Calculated properties

r²SCAN+D3(BJ)-ATM run on zinc-blende BP (F-43m), +1.5% biaxial strain in the (001) plane finished: static dielectric constant = 8.8 [experiment: unstrained BP (cubic, F-43m): static permittivity 11 (298 K)]
DFT-PBEsol run on B1 AlN finished: static dielectric constant = 17.3 [experiment: AlN (P63mc): static permittivity 9 (approximate)]
DFT-PBE run on GaBP2 (P-4m2, no. 115) (remark: doubtful) finished: static dielectric constant = 11.9
DFT-PBEsol run on HAlO2 (Pnma, no. 62), in the HGaO2 lattice finished: static dielectric constant = 9.7
DFT-PBEsol run on WN2 (P-6m2) finished: static dielectric constant = 13.7
DFT-PBE run on ordered Sc0.5In0.5N (Fd-3m, no. 227) finished: static dielectric constant = 50.8
DFT-PBEsol run on LiAgIn2Se4 (I-4, no. 82) (remark: doubtful) finished: static dielectric constant = 10.7
DFT (LDA) run on ideal beta-cristobalite GeO2 (Fd-3m), on the lattice of TiO2 (remark: doubtful) finished: static dielectric constant = 6.0 [experiment: unstrained GeO2 (P42/mnm): static permittivity 14.5 (single crystal, in the basal plane, infrared reflectance)]
DFT-PBE run on ordered Ge0.5Sn0.5O2 (Cmmm, no. 65) (remark: doubtful) finished: static dielectric constant = 14.6
DFT-PBEsol run on B1 KI, -1.5% [110] uniaxial strain, lateral dimensions fixed finished: static dielectric constant = 5.3 [experiment: unstrained KI (cubic, Fm-3m): static permittivity 5.1]
DFT-PBEsol run on Pb2ZrTiO6 (P4mm) finished: static dielectric constant = 125.9 [experiment: PbZr0.5Ti0.5O3 (tetragonal perovskite, mainly c-axis oriented, slight rhombohedral content, P4mm): static permittivity 250 (film, along c, 300 K, LCR meter)]
DFT-PBE run on ZrO2 (P42/nmc) finished: static dielectric constant = 92.2 [experiment: static permittivity 26 (tetragonal, ceramic, 298 K, at 100 kHz)]